DFT results

| crystal | symmetry | system | lab value | functional | remark | result |
|---|---|---|---|---|---|---|
| Sc₂Pt₃Si₂ | - | (010)-oriented slab, with a thickness of about 13 Å | - | r²SCAN | - | DOS near EF (about ±0.2 eV) 0.374 states/eV per atom |
| GeSb₂Se₄ | R3m | Se_Ge⁰, 28-atom cell, chemical potentials of the pure elements | - | rev-vdW-DF2 | - | defect formation enthalpy ΔHf 1.19 eV |
| willemite-II Si₃N₄ | - | Oᵢ⁰, 28-atom supercell | undoped Si3N4 (amorphous): band gap = 5.0 eV (approximate value) | HSE06@PBE | - | calculated widest gap in the density of states around EF 4.866 eV; calculated HOMO-LUMO energy gap ΔEHL 4.866 eV |
| InGa₃SeS₃ | P3m1 | V_Se⁰, 32-atom supercell | - | PBE+D3(BJ) | - | average outward displacement of the defect's nearest neighbors -0.214 angstrom; greatest distance moved by any host atom 0.221 angstrom |
| Pb₃Cd₂Se₅ | C2/m | (010) slab, d_slab = 9.0 Å | - | HSEsol | - | calculated minimum vertical band gap 1.826 eV |
| Si₅GeN₈ | Pm | O_N (site 3 of 8), 1 out of 16 | - | MACE-MPA-0 (machine-learned potential) | - | ΔE_sub -1.80 eV |
| Zr₅CN₄ | I4/mmm | - | - | SevenNet-l3i5 (machine-learned potential) | without LO-TO splitting | highest optical phonon frequency at Γ 518 cm-1 |
| Tl₂BrCl | P4/mmm | - | - | GGA-PBEsol | - | theoretical density 6.498 g/cm³; avg. NN distance rNN 3.223 angstrom; average distance from Br to its 6 nearest neighbors 3.223 angstrom; average distance from Cl to its 6 nearest neighbors 3.223 angstrom |
| PtSn4 | Ccce | (001) surface, 6.4 Å film | - | GGA-PBEsol | - | surface energy 0.76 J m⁻² |
| In₂Te₃ | Imm2 | - | In2Te3 (F-43m): volume = 35.18 Å³/atom (diffraction) | GGA-PBE | - | mean atomic volume 38.1 Å³/atom |
| HfO₂ | Pbca | (001) slab, d_slab = 5.1 Å | HfO2 (phase not stated): electron affinity = 2.7 eV | LDA | - | electron affinity χ 4.64 eV |
| InGaAlP₃ | Cm | (010) slab, d_slab = 4.0 Å | - | GGA-PBE | - | surface energy 0.56 J m⁻² |